ordered Mg0.5Zn0.5O [P4/nmm, #129], at 8 GPa by HSE → calculated minimum direct energy gap 5.027 eV [lab value: Mg0.5Zn0.5O (alloy, P63mc): band gap 4.5 eV (film)]
LiC [Immm, #71] by HSE → calculated minimum direct energy gap 4.765 eV
Be3Zn5S7Se [P3m1, #156] by DD-r2SCANH → calculated minimum direct energy gap 3.826 eV
stannite Cu2CdSiTe4 [I-42m] by LDA → calculated minimum direct energy gap 0.368 eV
ordered Ca0.25Sr0.75S [P4/mmm, #123], +1.5% biaxial strain in the (100) plane by LDA → calculated minimum direct energy gap 2.139 eV
ordered InP0.8Sb0.2 [Imm2, #44], -2.4% biaxial strain in the (100) plane by HISS+SOC → calculated minimum direct energy gap 1.338 eV, strain energy 13.79 meV per atom, direction-averaged in-plane stress σip (positive for tension) -3.480 GPa
BaPdTe [F-43m, #216] by GW (G0W0@r2SCAN) → calculated minimum direct energy gap 1.131 eV
hafnium silicate (HfSiO4) [I41/amd, #141], +2% biaxial strain in the (110) plane, other dimensions held by HSE → calculated minimum direct energy gap 7.372 eV, strain energy 14.49 meV per atom, direction-averaged in-plane stress σip (positive for tension) 10.33 GPa
HP3-silicon disulfide, +0.75% uniaxial strain along [110] by HSE12s → calculated minimum direct energy gap 4.433 eV
Al2PAs [Pmc21] by HSE → calculated minimum direct energy gap 2.497 eV
ordered Ba0.5Ca0.5LiP [P-3m1, #164] by LDA → calculated minimum direct energy gap 0.901 eV
delafossite silver aluminate [R-3m, #166], +0.8% biaxial strain in the (10-10) plane by GGA-PBEsol → calculated minimum direct energy gap 2.810 eV
Ag2PbGeCl6 [R3, #146] by B3PW91 → calculated minimum direct energy gap 4.648 eV
wurtzite zinc telluride [P63mc, #186], +3.6% shear strain between [11-20] and [0001] by GGA-PBEsol → calculated minimum direct energy gap 1.239 eV [lab value: ZnTe (P63mc): band gap 2.3 eV (nanostructure, micro-photoluminescence of single nanowires at room temperature)]
ordered Sr0.5Ca0.5F2 [R-3m, #166] by TASK → calculated minimum direct energy gap 10.36 eV
NaCdI3 [C2/m] by vdW-DF2 → calculated minimum direct energy gap 1.566 eV
Y2Sc3In2N7 [R3m, #160], -3% biaxial strain in the (0001) plane by DD-PBE0 → calculated minimum direct energy gap 1.754 eV
diamond-cubic germanium by MS1 → calculated minimum direct energy gap 0.309 eV
PtSeBr2 [P21/m, #11], on the lattice of PtTeBr2 by HSEsol → calculated minimum direct energy gap 2.194 eV
ordered Al1.5Ga0.5O3 [Pc, #7], +2% uniaxial strain along [010] by HISS → calculated minimum direct energy gap 7.495 eV [lab value: Al1.5Ga0.5O3 (alloy, R-3c): band gap 7.88 eV (film, XPS energy-loss onset)]
MgCuP [F-43m, #216] by evGW0@r2SCAN → calculated minimum direct energy gap 1.205 eV
CdHgZnS3 [P3m1, #156] by vdW-DF-cx → calculated minimum direct energy gap 0.460 eV
K2NiF4-type barium orthostannate, -0.8% biaxial strain in the (001) plane by WC → calculated minimum direct energy gap 3.139 eV
In2PAs [C2/m] by TM → calculated minimum direct energy gap 0.439 eV
Ba2BiTaO6 [R-3, #148], at 15 GPa by revTPSS → calculated minimum direct energy gap 2.237 eV [lab value: Ba2BiTaO6 (R-3): band gap 3.2 eV (film, 40 nm, optical absorption)]
barium metaniobate (BaNb2O6) [C2/m, #12] by SCAN → calculated minimum direct energy gap 3.973 eV [lab value: BaNb2O6 (C2221): band gap 3.84 eV (powder, diffuse reflectance)]
Cs2HfBr2I4 [C2/m, #12], on the lattice of Tl2HfBr2I4 by HSE → calculated minimum direct energy gap 3.116 eV
MgSnHg2S4 [I-42m, #121] by GGA-PBEsol → calculated minimum direct energy gap 1.335 eV
NaInP2Se3S3 [P1], on the lattice of NaAlP2Se3S3 by mTASK → calculated minimum direct energy gap 3.081 eV
ZrIrP [F-43m, #216] by TASK → calculated minimum direct energy gap 1.676 eV
GaAl3AsBi3 [P3m1, #156] by HISS+SOC (remark: doubtful) → calculated minimum direct energy gap 0.388 eV
P2Te2S [R-3m, #166] by HSE06+D3(BJ) (remark: doubtful) → calculated minimum direct energy gap 0.939 eV